Computed values

r²SCAN predicts that Hf4N3Se2 [R-3m, No. 166] has a net magnetic moment μ of 0.00 μB/atom. HSE06 predicts that LaMgBiO [P4/nmm, No. 129] has a calculated minimum direct band gap of 1.24 eV, a density of 6.84 g/cm^3 and a ΔE vs. competing phases of 145 meV per atom. r²SCAN gives monoclinic ScOF [P21/c] a volume per atom of 11.4 Å³ per atom. In experiments on ScOF (P21/c), the volume is 11.46 Å³/atom (diffraction). r²SCAN gives Na3Zr4Se7 [C2/m, No. 12] a volume per atom of 21.9 Å³ per atom.